| Crystal | Symmetry | System | Method | Remark | Result | expt. |
|---|---|---|---|---|---|---|
| In₂Al₂S₃Se | Pm, #6 | +1.5% equibiaxial strain in (010), other strain components zero | GGA-PBEsol | - | nearest-neighbor distance averaged over all atoms 2.453 angstrom; shortest Se nearest-neighbour distance 2.651 angstrom; maximum distance from Se to its first-shell neighbors 2.678 angstrom | - |
| Pb2SSe | R-3m | at 2 GPa | r²SCAN+rVV10 | - | calculated band gap Eg 0.57 eV | PbS0.5Se0.5 (alloy, Fm-3m) at ambient pressure: band gap = 0.33 eV (300 K) |
| CoPt₂Ni | Pmmm, #47 | - | SevenNet-l3i5 (machine-learned potential) | - | shear modulus (VRH average) 91.26 GPa; polycrystalline Young's modulus (Hill) 240.6 GPa; Voigt-Reuss-Hill Poisson ratio ν_VRH 0.318; longitudinal wave speed cL in a polycrystal 4.668 km s⁻¹; S-wave velocity of the polycrystalline material 2.411 km s⁻¹; Debye temperature from elastic constants 338.1 K | - |
| ordered Mg₀.₈Cd₀.₂O | Immm, #71 | at 2 gigapascals | GGA-PBEsol | without LO-TO splitting | maximum zone-center phonon frequency (no LO-TO splitting) 616 cm⁻¹ | - |
| InTaSe4 | Cmmm | - | GGA-PBEsol | - | E_form -0.44 eV atom⁻¹ | - |
| Cd₃B₂Sn₃C₂ | P-6m2, #187 | +1.6% biaxial strain parallel to (0001) | GGA-PBE | - | ε⊥ (normal to the (0001) plane) -1.319 % | - |
| HfTi₃Si₂Ge₂ | Pmm2, #25 | - | WC | - | density of states N(E) averaged over approximately EF ± 0.2 eV 0.539 states/eV per atom | - |
| Mn₂ZrTiO₆ | R3, #146 | +1.5% biaxial strain parallel to (0001) | LDA | - | magnetization M 0.00 Bohr magnetons per atom | - |